DFT results

According to BLYP, 4H-carborundum(10-10) surface (5.4 Å film, hydrogen-capped) has an EA of 1.53 eV.
At the PBEsol level, ordered Zr0.5Ti0.5O2(100) surface [I-4m2] (3.9 Å film) shows an EA of 3.70 eV.
According to rSCAN, an As_Ge center (site 3 of 3) in ordered Ge0.25Si0.75 [P3] (1 in 9) (remark: doubtful: it includes the strain energy of another functional's geometry) has a substitution energy of 0.47 eV.
According to r²SCAN, PbSnSi4C5Ge [Cm] has a formation energy per atom of 0.48 eV/atom.
At the PET-OMat-S (machine-learned potential) level, a Cd_Ga center (site 1 of 3) in AlGa3In2As6 [Pm] (1 in 6) shows a substitution energy of 0.87 eV.
According to PBE+D3(BJ), diantimony trioxide (Sb2O3) [P2_1/c] has a formation energy per atom of -1.29 eV/atom. Experiment gives Sb2O3 (phase not stated) a formation enthalpy of -166.5 kcal/mol, or -1.444 eV/atom (298.16 K).
At the PBEsol level, the (110) surface of RbNaClI [P4mm] (9.7 Å film) (remark: doubtful: it includes the strain energy of another functional's geometry) shows a surface formation energy of 0.12 J m-2.
At the LAK level, O3-type sodium thiochromite [R-3m] shows a maximum atom-resolved spin moment of 3.057 μ_B. Experiment gives it an ordered moment of 2.48 μB (for Cr, powder neutron diffraction).
According to r²SCAN, Ni4CoRu3 [P2/m] has a N(E) within ~0.4 eV of EF of 1.166 states/eV per atom, a spin polarisation near the Fermi level of -21.84 % and a maximum atom-resolved spin moment of 2.103 μ_B.
At the r²SCAN level, epsilon-titanium(II) hydride(101) surface [I4/mmm] (5.1 Å film) shows a work function φ of 4.09 eV.
At the PBE level, Sn2Li7 [Cmmm] shows an average volume per atom of 17.8 Å³ per atom. In the lab, it shows a volume of 17.84 Å³/atom (diffraction).
According to LDA, a neutral V_Ir center in Ir2RuSi6 [P-3m1] (36-atom cell, from the pure elements) (remark: doubtful: it includes the strain energy of another functional's geometry) has a formation enthalpy of 2.70 eV.
According to PBE, HfZrSi2S2 [P4mm] has an average volume per atom of 17.0 Å³ per atom.
At the PBEsol level, TiCr2S4(001) surface [C2/m] (15.8 Å film) shows a surface formation energy of 0.40 J m-2.
According to PBE, MnSTe [Pca2_1] has a N(E) within ~0.4 eV of EF of 0.681 states/eV per atom, a spin polarisation near the Fermi level of -67.11 % and a maximum atom-resolved spin moment of 1.459 μ_B.
According to PBE+D3(BJ), a freestanding sheet of V2CO2 [I-4m2] (1 layer) has a cleavage energy of 0.46 J m-2.
According to revPBE+D3(BJ), ordered In0.25Ga0.5Al0.25P [C2] (remark: doubtful: it includes the strain energy of another functional's geometry) has a formation energy per atom of -0.34 eV/atom.
According to revPBE, a neutral V_O center (next to 2 Nb) in NbTiBa2O6 [P4/mmm] (30-atom cell, from the pure elements) (remark: doubtful: it includes the strain energy of another functional's geometry) has a formation enthalpy of 6.24 eV.
At the PBE level, ordered Zr0.5Ti0.5Si(100) surface [Pmn2_1] (3.7 Å film) (remark: doubtful: it includes the strain energy of another functional's geometry) shows a surface formation energy of 1.90 J m-2.
According to PBEsol, the (110) surface of L10 NiPt [P4/mmm] (7.6 Å film) has a N(E) within ~0.2 eV of EF of 1.647 states/eV per atom, a spin polarisation near the Fermi level of -44.04 % and a maximum atom-resolved spin moment of 0.742 μ_B.
At the r²SCAN level, the (100) surface of α-cristobalite SiO2 [P41212] (7.6 Å film) shows an average nearest-neighbor distance of 1.615 Å, a distance between the top and bottom atomic planes of the slab of 4.541 Å and a shortest interatomic distance of 1.609 Å.
According to rev-vdW-DF2, TaZrS2Se2 [Pm] has a formation energy per atom of -1.24 eV/atom.
According to PBE0, barium disulfide (BaS2) [C2/c] has a calculated E_gap of 3.34 eV. In experiments on BaS2 (C2/c), the band gap is 2.72 eV (nanostructure, diffuse reflectance).
At the PBE level, ordered In0.5Ga0.5P0.5As0.5(11-20) surface [P3m1] (8.1 Å film) shows an EA of 3.74 eV.